RbF (F-43m) / SCAN / volume: 30.0 Å^3/atom [experiment: RbF (Fm-3m): volume = 22.43 Å³/atom (diffraction)]
trigonal FeCoCu (P3m1, no. 156) / MACE-MPA-0 (machine-learned potential) / volume: 11.7 Å^3/atom
tetragonal PtAu (P4/mmm, no. 123) / DFT (LDA) / volume: 15.8 Å^3/atom
CaMgPI (R3m) / DFT (PBE) / volume: 27.3 Å^3/atom
tetragonal YSc2BN4 (I-4m2, no. 119) / DFT (PBEsol) / volume: 11.2 Å^3/atom
BaNaSi4 (P2/m) / WC / volume: 23.5 Å^3/atom
tetragonal Ir2Pd (I4/mmm, no. 139), under uniaxial strain of -4.5% in the [001] direction / PET-MAD-S 1.6 (machine-learned potential) / volume: 14.2 Å^3/atom
trigonal TiSnS4 (P3m1, no. 156) / PET-OMat-S+D3(BJ) (machine-learned potential) / volume: 20.7 Å^3/atom